DFT results

N1 Tl1 Zr3 in Pm-3m, #221 was studied in r²SCAN, where its E_f equals -0.85 eV per atom.
C2 Ta3 in Immm, #71 was studied in r²SCAN, where its E_f equals -0.66 eV per atom.
B2 O6 Sr1 Zr1 (10-17) in R-3, #148 was studied in r²SCAN (remark: perhaps lowered by a distortion), where its γ_surf equals 0.79 J/m^2.
Ge2 Te3 (01-15) in R-3m, #166 was studied in r²SCAN+rVV10, where its γ_surf equals 0.28 J/m^2.
Within r²SCAN, with independent particles, O2 Ti4 Zn1 in Cmcm, #63 (gap: HSE06, wavelength: 193, period: 100, width: 30, height: 150) is found to have a film RI at 193 nm of 1.11 and a k (film, λ = 193 nm) of 1.48.
Ge1 In1 Sr2 in P21/m, #11 was studied in r²SCAN, where its TDDFT reflectance at 58.4 nm equals 0.70 %, its TDDFT reflectance at 30.4 nm equals 0.52 %, its 1/α at 58.4 nm (TDDFT) equals 27.4 nm and its 1/α at 30.4 nm (TDDFT) equals 28.6 nm.
double perovskite Sr2ZnIrO6 in P21/c, #14 was studied in Meep, on r²SCAN with the gap of HSE06, where its wire-grid extinction ratio (ER) at λ = 248 nm equals 5.4 dB and its transmittance of the wire-grid polariser at a wavelength of 248 nm equals 72 %.
Within r²SCAN, NbMn2B4 in Immm is found to have a ρ_calc of 6.58 g/cm^3, an energy relative to competing phases of -9 meV atom⁻¹, an E_coh per atom of 5.98 eV per atom and a DOS at the Fermi level of 0.25 per eV per atom.
Within Boltzmann equation in r²SCAN, N3 P1 Th3 in R-3, #148 is found to have a fractional contribution of intermode tunnelling to κph at T = 300 K from the phonon Boltzmann equation in r2SCAN of 1.66 %, a κL,max/κL,min at 300 K (r2SCAN, BTE) of 1.95, a worst-direction phonon thermal conductivity kph at 300 K (Boltzmann transport, r2SCAN) of 5.77 W/m·K, an average relative linewidth ⟨Γ/ω⟩ at 300 K from the r2SCAN phonon Boltzmann equation of 1.09 % and a BTE-calculated mean phonon thermal conductivity κph at 300 K using the r²SCAN functional of 9.42 W/m·K.
Within r²SCANh, calcium metavanadate in C2/m, #12 is found to have a calculated minimum direct band gap of 4.22 eV, a ρ_calc of 3.11 g/cm^3 and an energy relative to competing phases of -15 meV atom⁻¹.
scandium oxysulphide in P-3m1, #164 was studied in r²SCAN, where its atomic volume equals 13.5 A^3/atom. As measured, Sc2O2S (P63/mmc) has a volume of 13.43 Å³/atom (diffraction).
In1 Sc1 Te3 in Cmc21, #36 was studied in Boltzmann equation in r²SCAN+rVV10, where its fractional contribution of intermode tunnelling to κph at T = 300 K from the phonon Boltzmann equation in r2SCAN equals 2.32 %, its worst-direction phonon thermal conductivity kph at 300 K (Boltzmann transport, r2SCAN) equals 0.65 W/m·K and its average relative linewidth ⟨Γ/ω⟩ at 300 K from the r2SCAN phonon Boltzmann equation equals 1.72 %.
Within Boltzmann equation in r²SCAN+rVV10, with Sr's mass set to 40.1, As6 Sn2 Sr5 in Pbam, #55 (temperature: 300, mass of: Sr, mass: 40.1) is found to have a coherence fraction κC/(κP + κC) at 300 K from r2SCAN BTE calculations with one element's mass modified of 9.25 %, a four-phonon contribution to the total scattering rate of heat-carrying phonons at 300 K with one element's mass modified (BTE, r2SCAN) of 4.9 %, a Λ50 at 300 K (phonon BTE, r2SCAN, mass of one element changed) of 20.9 nm, a lattice thermal conductivity along the a axis at 300 K from the Boltzmann transport equation in r2SCAN with the atomic mass of one element changed of 1.53 W/m·K, a phonon thermal conductivity along the b axis at T = 300 K from r²SCAN Boltzmann transport calculations with the mass of one atomic species modified of 1.48 W/m·K and a r²SCAN Boltzmann transport lattice thermal conductivity κ_lat along c at 300 K with an artificial mass for one element of 3.41 W/m·K.
Be1 Ge2 N4 Zn1 in I-4, #82 was studied in r²SCAN, where its atomic volume equals 10.2 A^3/atom.
zinc telluride in F-43m, #216 was studied in an optimally tuned hybrid (PBE-based), where its tuned short-range exact-exchange mixing parameter equals 31.2 % and its WF spread Ω for the orbital used to tune the hybrid equals 3.52 Å².
Within Boltzmann equation in r²SCAN, with Ag's mass set to 63.5, delafossite AgScO2 in R-3m (temperature: 300, mass of: Ag, mass: 63.5) is found to have a coherence fraction κC/(κP + κC) at 300 K from r2SCAN BTE calculations with one element's mass modified of 0.87 %, a four-phonon contribution to the total scattering rate of heat-carrying phonons at 300 K with one element's mass modified (BTE, r2SCAN) of 16.4 %, a Λ50 at 300 K (phonon BTE, r2SCAN, mass of one element changed) of 50.3 nm, a lattice thermal conductivity along the a axis at 300 K from the Boltzmann transport equation in r2SCAN with the atomic mass of one element changed of 21.25 W/m·K, a phonon thermal conductivity along the b axis at T = 300 K from r²SCAN Boltzmann transport calculations with the mass of one atomic species modified of 21.25 W/m·K and a r²SCAN Boltzmann transport lattice thermal conductivity κ_lat along c at 300 K with an artificial mass for one element of 32.06 W/m·K.